First-principles data

(112̄0) Pb₃S₂Se surface (P3̄m1, No. 164), 4.2 Å film; PET-OMat-S (machine-learned potential); surface formation energy: 0.18 J/m2
NaCl (R3̄m, No. 166); SevenNet-0 (machine-learned potential); V/N: 23.0 Å3/atom [lab value: NaCl (Fm-3m): volume = 21.99 Å³/atom (293 K, diffraction)]
SnSi2Ge3 (P3m1), (11-20) surface, 4.0 Å film, hydrogen-capped; DFT (r2SCAN); computed bandgap energy: 2.30 eV
Cd3Hg3S3TeSe2 (P31m); PET-OMAD-S (machine-learned potential); vt (polycrystal): 1.440 km/s; elastic-constant Debye temperature TD: 160.1 K
ZrAs₂ (Pnma, No. 62), point defect V_Zr×, 24-atom cell, Zr-rich; PET-OMAD-S (machine-learned potential); formation energy: 4.15 eV
BaPbSn₂S₄ (C2/m, No. 12); PBE0@PBE; computed minimum direct energy gap: 1.848 eV
rock-salt TaC (Fm-3m), (110) surface, 6.3 Å film; DFT (LDA); density of states within about 0.2 eV of the Fermi energy: 0.404 states/eV per atom
willemite-II Si₃N₄; PBE+D2 (remark: doubtful: it includes the strain energy of another functional's geometry); ΔEf: -1.13 eV/atom [lab value: Si3N4 (P63): formation enthalpy = -828 kJ/mol (powder, 298.15 K, fluorine combustion calorimetry)]
WMoSe₃Te (P3m1, No. 156), point defect I_Se (site 2 of 6), 1 in 18; DFT (LDA) (remark: doubtful: the moment doesn't fit the electron count, so bands are partly filled on this k-mesh); total spin moment per cell: 0.542 Bohr magnetons; maximum atom-resolved spin moment: 0.104 Bohr magnetons
(112̄0) CSi₃ surface (R3m, No. 160), 5.0 Å film; DFT-PBEsol; surface formation energy: 1.18 J/m2
(001) TaNbW₂ surface (C2/c, No. 15), 9.2 Å film; DFT-PBE; surface formation energy: 2.72 J/m2
FePdNi (Imm2); EAM (force field); incompressibility: 156 GPa
Al6PAs2Sb3 (Pm); TPSS; computed bandgap energy: 0.75 eV
(010) In₂Ga₃P₂As₃ surface (Imm2, No. 44), 6.1 Å film; DFT-PBEsol; surface formation energy: 0.73 J/m2
aurostibite (AuSb₂), point defect Ga_Au, 1 in 8; DFT-PBE; density of states within about 0.4 eV of the Fermi energy: 0.390 states/eV per atom
(112̄0) ZrTiC surface (R3m, No. 160), 8.0 Å film; DFT-PBEsol; computed bandgap energy: 0.00 eV
WNbS₃Te (P3m1, No. 156), point defect V_Te×, 24-atom cell, from the pure elements; DFT (LDA) (remark: doubtful: it includes the strain energy of another functional's geometry); formation energy: 0.52 eV
Cd₂I₃Cl (R3̄m, No. 166); SevenNet-l3i5+D3(BJ) (machine-learned potential); ΔEf: -0.93 eV/atom
Mg3ZnS3Se (Pmm2); DFT (r2SCAN); V/N: 22.6 Å3/atom
(101̄1) Mg₃P₂ surface (P3̄m1, No. 164), 12.5 Å film; DFT-PBEsol; electron affinity: 4.20 eV
(001) B20 MnGe surface, 7.1 Å film; DFT-PBE; magnetic moment per atom: 1.22 Bohr magnetons per atom
Pt₃Hg (Pm3̄m, No. 221), point defect Ga_Hg, 1 in 8; DFT (r2SCAN); density of states within about 0.4 eV of the Fermi energy: 0.838 states/eV per atom
(112̄0) InAlNSb surface (P3m1, No. 156), 5.9 Å film; DFT-PBE; surface formation energy: 0.33 J/m2
(010) Ga₂Al₂P₃As surface (Cm, No. 8), 5.9 Å film; RPBE; computed minimum direct energy gap: 1.166 eV
(100) PtNi₃Al₄ surface (Cmmm, No. 65), 5.8 Å film; DFT-PBEsol; surface formation energy: 2.29 J/m2
HfTiVMoO8 (P2); DFT-PBEsol; magnetic moment per atom: 0.22 Bohr magnetons per atom
(100) Ge₂Si surface (C2/m, No. 12), 5.9 Å film, hydrogen-capped; HSE06@PBE; computed bandgap energy: 2.11 eV
M-type LuTaO₄; DFT-PBE; unit-cell edge length a: 6.939 angstrom; lattice constant b: 10.88 angstrom; c: 5.049 angstrom
GeSiP₂ (Cm, No. 8); r2SCAN+D3(BJ)-ATM; V/N: 21.1 Å3/atom
(101̄0) MoP surface (P6₃/mmc, No. 194), 8.3 Å film; PW91; computed bandgap energy: 0.00 eV [lab value: bulk MoP (P-6m2): band gap = 0 eV (a metal, no gap)]
MgPbO₂ (P4mm, No. 99), two-dimensional (2D) nanosheet, 2 layers; rev-vdW-DF2 (remark: doubtful); IP: 4.35 eV
IrNi₂Pt₂Al₅ (Cm, No. 8); MACE-MPA-0 (machine-learned potential); incompressibility: 152 GPa